PET-OMat-S (machine-learned potential) predicts that LiCuMn2O4 in P-1 has a polycrystalline shear modulus in the Voigt-Reuss-Hill approximation of 35.76 GPa, a VRH Young's modulus of 95.95 GPa, a VRH Poisson's ratio of 0.342, a polycrystalline longitudinal elastic wave velocity v_l of 5.954 km/s, a polycrystalline shear wave velocity of 2.919 km/s and an elastic Debye temperature θ_D of 425.3 K. MACE-MPA-0 (machine-learned potential) gives TaAlCo4 in F-43m a polycrystalline shear modulus in the Voigt-Reuss-Hill approximation of 76.54 GPa, a VRH Young's modulus of 205.5 GPa, a second-order elastic constant C11 of 306.5 GPa, a second-order elastic constant C12 of 173.0 GPa and a second-order elastic constant C44 of 83.89 GPa. PET-MAD-S 1.6 (machine-learned potential) predicts that L12 LaPd3 in Pm-3m has a polycrystalline shear modulus in the Voigt-Reuss-Hill approximation of 43.73 GPa, a VRH Young's modulus of 115.2 GPa, a second-order elastic constant C11 of 162.2 GPa, a second-order elastic constant C12 of 76.84 GPa, a second-order elastic constant C44 of 44.44 GPa and a VRH Poisson's ratio of 0.318. PET-MAD-S 1.6 (machine-learned potential) predicts that Cs2LiSbBr6 in Amm2 has a polycrystalline shear modulus in the Voigt-Reuss-Hill approximation of 7.43 GPa and a VRH Young's modulus of 18.81 GPa. GGA-PBEsol predicts that GaP in P63mc (in the GaAs lattice) has a polycrystalline shear modulus in the Voigt-Reuss-Hill approximation of 45.49 GPa, a VRH Young's modulus of 103.0 GPa, a second-order elastic constant C11 of 112.3 GPa, a second-order elastic constant C12 of 19.00 GPa and a second-order elastic constant C13 of 7.98 GPa. In the lab, unstrained GaP (F-43m) shows a shear modulus of 56.5 GPa and a Young's modulus of 140 GPa. MACE-MPA-0 (machine-learned potential) gives YLuSi2O7 in C2 a polycrystalline shear modulus in the Voigt-Reuss-Hill approximation of 63.67 GPa, a VRH Young's modulus of 166.1 GPa, a VRH Poisson's ratio of 0.305, a polycrystalline longitudinal elastic wave velocity v_l of 6.737 km/s, a polycrystalline shear wave velocity of 3.571 km/s and an elastic Debye temperature θ_D of 504.5 K. r²SCAN gives ScIn2AlO6 in P-6m2 a polycrystalline shear modulus in the Voigt-Reuss-Hill approximation of 76.58 GPa, a VRH Young's modulus of 202.1 GPa, a second-order elastic constant C11 of 287.6 GPa, a second-order elastic constant C12 of 166.8 GPa and a second-order elastic constant C13 of 119.9 GPa. PET-OMAD-S (machine-learned potential) predicts that Ta2ZrMoC2 in P3m1 has a polycrystalline shear modulus in the Voigt-Reuss-Hill approximation of 77.58 GPa, a VRH Young's modulus of 207.0 GPa, a second-order elastic constant C11 of 382.3 GPa, a second-order elastic constant C12 of 110.7 GPa, a second-order elastic constant C13 of 127.7 GPa and a second-order elastic constant C33 of 371.9 GPa. GGA-PBE predicts that AlSb (in the GaSb lattice) has a polycrystalline shear modulus in the Voigt-Reuss-Hill approximation of 28.87 GPa, a VRH Young's modulus of 72.94 GPa, a second-order elastic constant C11 of 78.34 GPa, a second-order elastic constant C12 of 37.86 GPa and a second-order elastic constant C44 of 36.63 GPa. Experiment gives unstrained AlSb (F-43m) a shear modulus of 32.5 GPa (isotropic average) and a C12 of 43 GPa. Experiment gives unstrained AlSb (cubic ZnS structure, F-43m) a C11 of 89.4 GPa. Experiment gives unstrained AlSb (sphalerite, F-43m) a C44 of 41.55 GPa (300 K, ultrasonic wave propagation). Experiment gives unstrained AlSb (zincblende, F-43m) a Young's modulus of 79.4 GPa (isotropic polycrystal average). PET-MAD-S 1.6 (machine-learned potential) gives ordered Sn0.2Si0.8C in R3m a polycrystalline shear modulus in the Voigt-Reuss-Hill approximation of 148.7 GPa, a VRH Young's modulus of 356.0 GPa, a second-order elastic constant C11 of 413.5 GPa, a second-order elastic constant C12 of 106.0 GPa, a second-order elastic constant C13 of 61.24 GPa and a second-order elastic constant C33 of 479.1 GPa. LDA gives stishovite (SiO2) a polycrystalline shear modulus in the Voigt-Reuss-Hill approximation of 219.9 GPa, a VRH Young's modulus of 534.4 GPa, a second-order elastic constant C11 of 450.7 GPa, a second-order elastic constant C12 of 225.9 GPa and a second-order elastic constant C13 of 192.1 GPa. In experiments on SiO2 (P42/mnm), the shear modulus is 220 GPa (stishovite), the Young's modulus is 531 GPa (ultrasonic sound velocities), the C11 is 453 GPa (stishovite (rutile structure), 298 K), the C12 is 211 GPa (stishovite (rutile structure), 298 K) and the C13 is 203 GPa (stishovite (rutile structure), 298 K). LDA predicts that AgNO3 in R-3c (in the NaNO3 lattice) has a polycrystalline shear modulus in the Voigt-Reuss-Hill approximation of 10.91 GPa, a VRH Young's modulus of 31.24 GPa, a second-order elastic constant C11 of 123.1 GPa, a second-order elastic constant C12 of 93.03 GPa and a second-order elastic constant C13 of 72.58 GPa. SevenNet-0 (machine-learned potential) predicts that TiCo2Be in Fm-3m has a polycrystalline shear modulus in the Voigt-Reuss-Hill approximation of 71.87 GPa, a VRH Young's modulus of 189.2 GPa, a second-order elastic constant C11 of 238.5 GPa, a second-order elastic constant C12 of 138.4 GPa, a second-order elastic constant C44 of 91.57 GPa and a VRH Poisson's ratio of 0.316. MACE-MPA-0 (machine-learned potential) predicts that Ta6MnCoC8 in C2/m has a polycrystalline shear modulus in the Voigt-Reuss-Hill approximation of 126.3 GPa and a VRH Young's modulus of 337.6 GPa. MACE-MPA-0 (machine-learned potential) gives Sc2AuGaGe2 in Pmm2 a polycrystalline shear modulus in the Voigt-Reuss-Hill approximation of 28.58 GPa, a VRH Young's modulus of 77.47 GPa, a VRH Poisson's ratio of 0.355, a polycrystalline longitudinal elastic wave velocity v_l of 4.136 km/s, a polycrystalline shear wave velocity of 1.960 km/s and an elastic Debye temperature θ_D of 247.5 K. PET-OMat-S (machine-learned potential) gives Nb2Cu3Ag in R-3m a polycrystalline shear modulus in the Voigt-Reuss-Hill approximation of 52.68 GPa, a VRH Young's modulus of 141.3 GPa, a second-order elastic constant C11 of 211.5 GPa, a second-order elastic constant C12 of 121.5 GPa, a second-order elastic constant C13 of 111.4 GPa and a second-order elastic constant C33 of 224.8 GPa. SevenNet-0 (machine-learned potential) predicts that BaSrPb2O6 in Cmmm has a polycrystalline shear modulus in the Voigt-Reuss-Hill approximation of 50.03 GPa, a VRH Young's modulus of 128.8 GPa, a VRH Poisson's ratio of 0.287, a polycrystalline longitudinal elastic wave velocity v_l of 4.682 km/s, a polycrystalline shear wave velocity of 2.561 km/s and an elastic Debye temperature θ_D of 337.4 K. MACE-MPA-0 (machine-learned potential) predicts that LaPdGa2 in Cmmm has a polycrystalline shear modulus in the Voigt-Reuss-Hill approximation of 32.02 GPa and a VRH Young's modulus of 83.49 GPa. GGA-PBE predicts that MgSiN2 in P3m1 has a polycrystalline shear modulus in the Voigt-Reuss-Hill approximation of 82.14 GPa, a VRH Young's modulus of 208.3 GPa, a second-order elastic constant C11 of 285.2 GPa, a second-order elastic constant C12 of 103.6 GPa and a second-order elastic constant C13 of 64.43 GPa. Measurements on MgSiN2 (Pna21) find a shear modulus of 113 GPa (powder) and a Young's modulus of 281 GPa (powder). PET-MAD-S 1.6+D3(BJ) (machine-learned potential) gives Al3PAsSb in Cm a polycrystalline shear modulus in the Voigt-Reuss-Hill approximation of 36.94 GPa and a VRH Young's modulus of 93.40 GPa. SevenNet-l3i5+D3(BJ) (machine-learned potential) predicts that ordered Ca0.5Ba0.5HfO3 in P4/mmm has a polycrystalline shear modulus in the Voigt-Reuss-Hill approximation of 90.34 GPa, a VRH Young's modulus of 229.6 GPa, a second-order elastic constant C11 of 341.4 GPa, a second-order elastic constant C12 of 83.41 GPa, a second-order elastic constant C13 of 76.84 GPa and a second-order elastic constant C33 of 345.4 GPa. PET-MAD-S 1.6 (machine-learned potential) predicts that Sr2PH in P4/mmm has a polycrystalline shear modulus in the Voigt-Reuss-Hill approximation of 27.86 GPa, a VRH Young's modulus of 68.42 GPa, a second-order elastic constant C11 of 90.77 GPa, a second-order elastic constant C12 of 30.17 GPa, a second-order elastic constant C13 of 8.55 GPa and a second-order elastic constant C33 of 101.4 GPa. MACE-MPA-0 (machine-learned potential) predicts that SnSi2Ge3 in Cm has a polycrystalline shear modulus in the Voigt-Reuss-Hill approximation of 29.86 GPa and a VRH Young's modulus of 77.39 GPa. CHGNet 0.3.0 (machine-learned potential) predicts that InGaN2 in P3m1 has a polycrystalline shear modulus in the Voigt-Reuss-Hill approximation of 40.64 GPa, a VRH Young's modulus of 110.2 GPa, a second-order elastic constant C11 of 183.1 GPa, a second-order elastic constant C12 of 107.7 GPa, a second-order elastic constant C13 of 85.88 GPa and a second-order elastic constant C33 of 215.0 GPa. PET-OMat-S (machine-learned potential) gives Mn6Ga2CN in P4/mmm a polycrystalline shear modulus in the Voigt-Reuss-Hill approximation of 76.51 GPa, a VRH Young's modulus of 197.4 GPa, a second-order elastic constant C11 of 295.6 GPa, a second-order elastic constant C12 of 83.44 GPa, a second-order elastic constant C13 of 86.82 GPa and a second-order elastic constant C33 of 305.3 GPa. GGA-PBEsol gives In4Al2P3As3 in Cm a polycrystalline shear modulus in the Voigt-Reuss-Hill approximation of 32.90 GPa, a VRH Young's modulus of 84.78 GPa and a directionally averaged hole effective mass (harmonic mean) of 0.133 mₑ. GFN1-xTB (tight binding) predicts that Al5GaAs6 in P31m has a polycrystalline shear modulus in the Voigt-Reuss-Hill approximation of 28.60 GPa, a VRH Young's modulus of 74.87 GPa, a second-order elastic constant C11 of 106.4 GPa, a second-order elastic constant C12 of 50.92 GPa, a second-order elastic constant C13 of 35.56 GPa and a second-order elastic constant C33 of 131.7 GPa. PBE+D3(BJ) predicts that In2AsSb in P-4m2 (remark: doubtful) has a polycrystalline shear modulus in the Voigt-Reuss-Hill approximation of 19.61 GPa, a VRH Young's modulus of 51.61 GPa, a second-order elastic constant C11 of 75.26 GPa, a second-order elastic constant C12 of 27.93 GPa, a second-order elastic constant C13 of 37.28 GPa and a second-order elastic constant C33 of 65.49 GPa. SevenNet-l3i5 (machine-learned potential) predicts that BiRuFe2O6 in R3 has a polycrystalline shear modulus in the Voigt-Reuss-Hill approximation of 39.60 GPa, a VRH Young's modulus of 108.4 GPa, a second-order elastic constant C11 of 208.1 GPa, a second-order elastic constant C12 of 125.8 GPa, a second-order elastic constant C13 of 105.4 GPa and a second-order elastic constant C33 of 163.6 GPa. PET-OMat-S (machine-learned potential) gives CoMgAl4O8 in F-43m a polycrystalline shear modulus in the Voigt-Reuss-Hill approximation of 95.14 GPa, a VRH Young's modulus of 243.4 GPa, a second-order elastic constant C11 of 261.3 GPa, a second-order elastic constant C12 of 144.5 GPa, a second-order elastic constant C44 of 131.9 GPa and a VRH Poisson's ratio of 0.279. SevenNet-l3i5 (machine-learned potential) gives ordered In0.25Ga0.25Al0.5N in P3m1 a polycrystalline shear modulus in the Voigt-Reuss-Hill approximation of 82.16 GPa, a VRH Young's modulus of 211.2 GPa, a second-order elastic constant C11 of 284.1 GPa, a second-order elastic constant C12 of 117.8 GPa, a second-order elastic constant C13 of 89.37 GPa and a second-order elastic constant C33 of 313.6 GPa. GGA-PBEsol predicts that BeTeO4 in I-4 has a polycrystalline shear modulus in the Voigt-Reuss-Hill approximation of 17.22 GPa, a VRH Young's modulus of 40.97 GPa, a second-order elastic constant C11 of 54.32 GPa, a second-order elastic constant C12 of -8.57 GPa and a second-order elastic constant C13 of 17.26 GPa.